Simulation summary

HfSn4S8Se2 [C2/m] (-3% biaxial strain in the (001) plane) was studied in rev-vdW-DF2, where its volume equals 23 Å³/atom.

Within MACE-MPA-0 (machine-learned potential), Hg2Mn6S7Se [P3m1] (remark: not the ground state) is found to have a volume of 24 Å³/atom.

Within M06-SX, Ga4C2SSe [I-4] (on the lattice of Al4C2SSe) is found to have a calculated smallest direct gap of 2.286 eV and a hole mass (harmonic mean over directions) of 0.322 m_e.

Within DFT (r2SCAN), GaAl4P2As3 [R3m] (+1.8% shear strain between [11-20] and [0001]) is found to have a hole mass (harmonic mean over directions) of 0.267 m_e, an energy relative to the unstrained cell of 0.942 meV/atom and a shear stress of 0.767 GPa.

Within DFT (LDA), BaIrPtO6 [P312] (+0.5% biaxial strain in the (0001) plane) (remark: doubtful) is found to have a volume of 15 Å³/atom.

Within SevenNet-0 (machine-learned potential), Li2CdSnS4 [I-42m] is found to have a lowest optical phonon at the zone centre (negative if imaginary) of 69.15 cm⁻¹.

Within r2SCAN+D3(BJ), Ga2ClBr5 [Pm] (remark: doubtful) is found to have a hole mass (harmonic mean over directions) of 1.626 m_e.

Within hybrid DFT (HSE06), A15 Nb3Sn [Pm-3n] is found to have a formation energy of -0.3 eV/atom. In experiments on NbSn0.3333 (alloy, Pm-3n), the formation enthalpy is -21.59 kJ/mol (298 K, Knudsen effusion mass spectrometry at high temperature).